DFT results

FeCoPd2P2 (P-4m2) was studied in LDA (VWN), where its D(E) averaged from about 0.4 eV below to about 0.4 eV above E_F equals 0.579 states/eV per atom. Within r²SCAN, Zr2RuN3 (P-3m1) is found to have a D_calc of 8.087 g/cm^3, an average nearest-neighbor distance of 2.215 Å, an a of 3.279 Å, a length of lattice vector c of 7.178 Å and a ⟨d_NN⟩ (Ru site, 6-fold coordination) of 2.156 Å. rhombohedral HfTe2 (#166) was studied in r2SCAN+D3(BJ), where its lowest zone-center optical phonon frequency (negative if imaginary) equals 92.00 cm⁻¹. Within PBEsol+DMFT, tetragonal CrMoPt8 (#83) is found to have a computed bandgap energy of 0.00 eV. Within rVV10, PbCl4 (I-42m) (at 4.5 GPa) is found to have a V/N of 24.7 A^3/atom. As measured, PbCl4 (C2/c) at ambient pressure has a volume of 30.40 Å³/atom (150 K, diffraction). Within HISS, MgHg4Se5 (I-4m2) is found to have a V/N of 28.3 A^3/atom. Within GGA-PBEsol, tetragonal TiZn2Ga (#123) is found to have an orientationally averaged ρλ figure of merit of 14.47 10⁻¹⁶ Ω m², a (ρλ)_ab of 13.29 10⁻¹⁶ Ω m², a bulk resistivity × MFP, c direction of 17.61 10⁻¹⁶ Ω m², a Poisson's ratio ν_H in the Hill approximation of 0.235, a longitudinal acoustic velocity (polycrystalline average) of 5.559 km/s and a polycrystalline shear wave velocity of 3.273 km/s. Within WC, monoclinic FeNi2S4 (#12) is found to have a D(E) averaged from about 0.2 eV below to about 0.2 eV above E_F of 0.691 states/eV per atom, a spin polarization near E_F of -19.73 % and a highest spin magnetic moment among all atomic sites of 2.621 Bohr magnetons. Within GGA-PBEsol, tetragonal Mo2PtNi (#123) is found to have a ΔH_f of -0.16 eV per atom. Within GGA-PBEsol, tetragonal NbO (#129) is found to have a D_calc of 7.937 g/cm^3, an average nearest-neighbor distance of 2.161 Å, an a of 2.845 Å, a length of lattice vector c of 5.629 Å and a ⟨d_NN⟩ (Nb site, 6-fold coordination) of 2.319 Å. Experiment gives NbO (cubic, Pm-3m) a density of 7.3 g/cm³ (theoretical density). Within GGA-PBEsol, monoclinic NaCu3O2 (#3) (remark: doubtful) is found to have a ⟨ε_∞⟩ of 6.309 and a long-wavelength refractive index n_∞ averaged over polarisation directions of 2.512. La2NiZn (Amm2) (at 1.5 GPa) was studied in r²SCAN, where its V/N equals 24.7 A^3/atom. Within GFN1-xTB (tight binding), ZrTi3S8 (R-3m) (remark: doubtful: the gap is so narrow that the bands may be inverted) is found to have a m_e* of 1.34 m_0. Within PBEsol+DMFT, δ′-NbN (#194) is found to have a largest local d moment surviving at long times in the paramagnet of 0.000 Bohr magnetons, a largest unscreened (instantaneous) d-shell local moment of 1.565 Bohr magnetons and an effective mass enhancement of 1.074. Within PET-MAD-S 1.6 (machine-learned potential), cubic PbWO3 (#221) is found to have a bulk modulus K of 205 GPa. orthorhombic Hg2ZnSeTe2 (#44) was studied in SOGGA11, where its m_e* equals 0.05 m_0. Within SCAN0, tetragonal SnSi5 (#119) (P = 3 GPa) is found to have a computed minimum direct energy gap of 1.712 eV. rhombohedral ordered Sn1.5Ge1.5C (#160) was studied in PET-OMAD-S (machine-learned potential), where its V/N equals 18.9 A^3/atom. Within HSE, hexagonal W4VC5 (#187) is found to have a D(E) averaged from about 0.2 eV below to about 0.2 eV above E_F of 0.217 states/eV per atom. Within PET-OMAD-S (machine-learned potential), trigonal Ga6P3AsSb2 (#156) is found to have a bulk modulus K of 64 GPa. Within BEEF-vdW, cubic ZnPd2In (#225) is found to have a ΔH_f of -0.49 eV per atom. tetragonal La2NiGa (#123) was studied in GGA-PBEsol, where its lowest zone-center optical phonon frequency (negative if imaginary) equals 62.68 cm⁻¹. Within EAM (force field), tetragonal TaPt3 (#123) (remark: doubtful: it relaxed to a cell whose proportions differ from the given one's by over 8%; without LO-TO splitting) is found to have a highest phonon wavenumber at q = 0 (without LO–TO splitting) of 151 cm⁻¹. Within HSE, tetragonal Zr2CoAl8 (#123) is found to have a computed bandgap energy of 0.00 eV.